DFT results

Q: What does PBE+D3(BJ) give for Li2Nb4O11 (lithium niobium oxide) in C2/m?
A: The cell parameter a is 15.60 angstrom, the b-axis lattice constant is 3.742 angstrom, the lattice parameter c is 9.457 angstrom, the mass per unit volume is 4.122 g/cc, the average nearest-neighbor distance is 1.842 angstrom and the ∠(a, c) of the conventional cell is 125.0 deg.

Q: What does PET-MAD-S 1.6 (machine-learned potential) give for TiNbSi2 (titanium niobium silicide) in P4/mmm?
A: The elastic stiffness c44 is 13.96 GPa and the Poisson's ratio (Voigt–Reuss–Hill average) is 0.336.

Task: estimate the GFN1-xTB (tight binding) result for ZrMoS5 (zirconium molybdenum sulfide) in Pm.
Answer: atomic volume 25.2 A^3/atom

Q: What does DFT (PBE) give for Heusler CrFe2Al (remark: doubtful: the cell isn't fully relaxed)?
A: The calculated band gap is 0.00 eV.

Q: What does DFT (PBE) give for wurtzite gallium(III) nitride in P6_3mc (-0.5% biaxial strain parallel to (0001))?
A: The strain energy per atom is 0.718 meV atom⁻¹ and the mean in-plane normal stress in the tension-positive convention is -1.981 GPa.

Task: estimate the PW91 result for TlAlO2 (thallium aluminum oxide) in Fd-3m.
Answer: atomic volume 16.6 A^3/atom
As measured, TlAlO2 (R-3m) has a volume of 14.90 Å³/atom (diffraction).

Task: estimate the PET-OMAD-S (machine-learned potential) result for Hg2MgS2Se in I-4m2 (remark: without LO-TO splitting).
Answer: highest-frequency Γ mode without LO–TO splitting 340 cm-1

Task: estimate the GFN1-xTB (tight binding) result for wurtzite gallium(III) arsenide (pressure: 2 GPa).
Answer: atomic volume 23.3 A^3/atom
In experiments on GaAs (F-43m) at ambient pressure, the volume is 22.59 Å³/atom (diffraction).

Q: What does DFT (PBE) give for CuZnS2 in P-4m2?
A: The cell parameter a is 3.733 angstrom, the lattice parameter c is 5.445 angstrom, the mass per unit volume is 4.225 g/cc, the average nearest-neighbor distance is 2.297 angstrom, the shortest Cu–X distance (X in the first shell) is 2.284 angstrom and the longest center-to-vertex distance in the Cu coordination polyhedron is 2.284 angstrom.

Q: What does PBE+U give for Os2FeO6 (osmium iron oxide) in P2_1/c?
A: The heat of formation is -1.48 eV atom⁻¹.

Task: estimate the r2SCAN+D3(BJ) result for BiTaP2Cl2 in P-6m2.
Answer: heat of formation 0.09 eV atom⁻¹

Q: What does DFT-LDA give for Ga2PBr in R3m?
A: The elastic stiffness c13 is 11.19 GPa, the elastic stiffness c33 is 35.99 GPa, the elastic stiffness c44 is 5.62 GPa and the Poisson's ratio (Voigt–Reuss–Hill average) is 0.298.

Task: estimate the DFT (PBE) result for a sheet of ordered Hf0.5Ti0.5SeTe.
Answer: WF 4.98 eV

Q: What does PW91 give for Al2NP in P-3m1?
A: The near-Fermi-level density of states (DOS, window half-width ≈ 0.2 eV) is 0.207 states/eV per atom.

Task: estimate the PET-OMat-S (machine-learned potential) result for TaNbO5 in P21/m.
Answer: atomic volume 14.4 A^3/atom

Q: What does DFT-LDA give for CdH2O2 in P-3m1 (+1.5% uniaxial strain along [11-20]) (remark: doubtful)?
A: The reciprocal of the direction-averaged inverse hole effective mass is 1.040 m_e.

Q: What does optB88-vdW give for a sheet of ZrSnS2Se2 (-1% uniaxial strain along a shortest lattice vector)?
A: The uniaxial stress (tension positive) is -0.731 N/m.

Q: What does DFT (PBE) give for Fe4O5 in Cmcm?
A: The near-Fermi-level density of states (DOS, window half-width ≈ 0.4 eV) is 0.668 states/eV per atom, the DOS spin polarization near E_F is -82.22 % and the largest local magnetic moment (spin contribution) is 3.761 μB.

Task: estimate the DFT (r2SCAN) result for ordered Si0.5Ge0.5 in Pmna (-1% biaxial strain parallel to (001)).
Answer: atomic volume 21.1 A^3/atom

Task: estimate the DFT-LDA result for Ge2Ga2Te5 in P-3m1.
Answer: heat of formation -0.13 eV atom⁻¹

Q: What does TPSS give for PbS2O5 in P21/c?
A: The reciprocal of the direction-averaged inverse hole effective mass is 1.540 m_e.

Q: What does hybrid DFT (HSE06) give for CdCl2-type nickel dichloride in R-3m (+1% biaxial strain parallel to (0001))?
A: The calculated band gap is 4.08 eV.
As measured, unstrained NiCl2 (R-3m) has a band gap of 4.7 eV.

Q: What does DFT (PBEsol) give for CsCl-type rubidium bromide?
A: The mass per unit volume is 4.064 g/cc, the average nearest-neighbor distance is 3.527 angstrom, the cell parameter a is 4.073 angstrom and the average nearest-neighbor distance at the 8-coordinate Rb site is 3.527 angstrom.
Experimentally, RbBr (Fm-3m) has a density of 3.41 g/cm³.

Task: estimate the DFT (PBEsol) result for Cd2TiSnO6 (cadmium titanium tin oxide) in R3 (-1.6% biaxial strain parallel to (0001)).
Answer: atomic volume 12.2 A^3/atom

Task: estimate the PET-OMat-S (machine-learned potential) result for Mn3TeO6 (trimanganese tellurate) in R3.
Answer: lowest ω_opt(Γ) (< 0 if imaginary) 123.7 cm-1

Task: estimate the PET-OMat-S (machine-learned potential) result for Zr3CN in R3c (+1% biaxial strain parallel to (0001)).
Answer: atomic volume 15.2 A^3/atom

Task: estimate the DFT (PBEsol) result for ScCu2GaO4 (scandium copper gallium oxide) in P-3m1 (uniaxial [0001] strain of +0.8%).
Answer: cell parameter a 3.083 angstrom, lattice parameter c 11.48 angstrom, mass per unit volume 5.371 g/cc, average nearest-neighbor distance 1.892 angstrom, shortest Ga–X distance (X in the first shell) 2.033 angstrom and longest center-to-vertex distance in the Ga coordination polyhedron 2.033 angstrom

Q: What does DFT (PBE) give for InGaAlN3 (indium gallium aluminum nitride) in P3m1 (+0.75% biaxial strain parallel to (11-20))?
A: The calculated E_g (direct) is 1.574 eV.

Task: estimate the DFT (PBEsol) result for Ba2InVO6 in P4/mmm.
Answer: near-Fermi-level density of states (DOS, window half-width ≈ 0.2 eV) 0.082 states/eV per atom

Task: estimate the DFT (r2SCAN) result for β-chromic phosphate (-3% biaxial strain parallel to (001)) (remark: not the ground state).
Answer: total magnetic moment per atom 0.50 μB/atom

Q: What does HSE06@PBE give for CdInAlO4 (cadmium indium aluminum oxide) in Imma (+4.5% biaxial strain parallel to (001))?
A: The calculated band gap is 2.57 eV.

Q: What does DFT (PBEsol) give for AgTlZn2H6 (silver thallium zinc hydride) in P4/mmm (pressure: 5 GPa)?
A: The calculated band gap is 0.00 eV.